DFT results

According to DFT (PBEsol), BiVO<sub>2</sub>(SeO<sub>3</sub>)<sub>2</sub> (No. 14) has a volume of 13.7 Å³ per atom. Experiment gives BiVO2(SeO3)2 (P21/c) a volume of 13.71 Å³/atom (293 K, diffraction).

According to PBE+D3, CZSiS (No. 31) has a volume of 17.7 Å³ per atom. Measurements on it find a volume of 18.26 Å³/atom (296 K, diffraction).

According to DFT (PBE), hexagonal MnPtGa has a volume of 15.1 Å³ per atom. In the lab, it shows a volume of 15.08 Å³/atom (diffraction).

At the r2SCAN0 level, gadolinium hexaboride (No. 221) shows a volume of 9.8 Å³ per atom. Measurements on it find a volume of 9.93 Å³/atom (diffraction).

At the LAK level, antifluorite dimagnesium stannide shows a volume of 26.5 Å³ per atom. Measurements on it find a volume of 25.73 Å³/atom (diffraction).

At the vdW-DF2 level, cubic Laves phase GdPt<sub>2</sub> shows a volume of 21.1 Å³ per atom. Measurements on it find a volume of 18.54 Å³/atom (diffraction).

According to revPBE, Ni<sub>2</sub>TiSn (No. 225) has a volume of 14.6 Å³ per atom. In experiments on it, the volume is 14.11 Å³/atom (diffraction).

According to HSEsol, NaCl-type thorium(IV) carbide has a volume of 18.8 Å³ per atom.

According to MS2, 1:2 ordered perovskite barium magnesium tantalum oxide has a volume of 13.6 Å³ per atom. In experiments on Ba3MgTa2O9 (P-3m1), the volume is 13.65 Å³/atom (diffraction).

According to revTPSS, manganous bromide (No. 164) (remark: it relaxed far from the starting structure) has a volume of 33.6 Å³ per atom.

At the r2SCAN, at 300 K with vibrations level, diopside (CaMgSi2O6) (C2/c) shows a volume of 11.1 Å³ per atom. When CaMgSi2O6 (C2/c) is measured, the volume is 10.96 Å³/atom (297 K, diffraction).

At the B3LYP level, lanthanum tritelluride (No. 63) (remark: it relaxed far from the starting structure) shows a volume of 43.6 Å³ per atom.

At the DFT (r2SCAN) level, ThCr2Si2-type LaPd<sub>2</sub>As<sub>2</sub> shows a volume of 19.6 Å³ per atom.

According to BLYP, A15 niobium-three-tin has a volume of 19.6 Å³ per atom. In experiments on it, the volume is 18.49 Å³/atom (diffraction).

According to HSE06+D3, EuIr2Si2 (I4/mmm) has a volume of 16.4 Å³ per atom. When it is measured, the volume is 16.78 Å³/atom (diffraction).

At the r2SCAN+rVV10 level, TmPO4 (I41/amd) shows a volume of 11.4 Å³ per atom. When it is measured, the volume is 11.62 Å³/atom (diffraction).

At the optB88-vdW level, calcium titanosilicate (No. 15) shows a volume of 11.6 Å³ per atom. Experimentally, CaTiSiO5 (C2/c) has a volume of 11.43 Å³/atom (diffraction).

At the PBE0 level, DyNiSb (No. 216) shows a volume of 20.9 Å³ per atom. In experiments on it, the volume is 20.92 Å³/atom (diffraction).

At the revPBE level, alpha-calcium tetraborate shows a volume of 10.7 Å³ per atom.

According to r2SCAN+rVV10, α-trilithium borate has a volume of 8.5 Å³ per atom. As measured, it has a volume of 8.74 Å³/atom (diffraction).

According to DFT (LDA), GGG garnet has a volume of 11.4 Å³ per atom. In the lab, it shows a volume of 11.87 Å³/atom (diffraction).

At the rVV10 level, β-Na2S2 (P63/mmc) shows a volume of 21.9 Å³ per atom. Measurements on Na2S2 (R-3m) find a volume of 26.23 Å³/atom (diffraction).

According to r2SCAN+rVV10, δ-MoN (P63mc) has a volume of 10.0 Å³ per atom. In the lab, MoN (P63mc) shows a volume of 10.01 Å³/atom (diffraction).

According to r2SCAN+D4, Ba<sub>2</sub>HgS<sub>5</sub> (No. 62) has a volume of 27.6 Å³ per atom. Measurements on Ba2HgS5 (Pnma) find a volume of 27.67 Å³/atom (293 K, diffraction).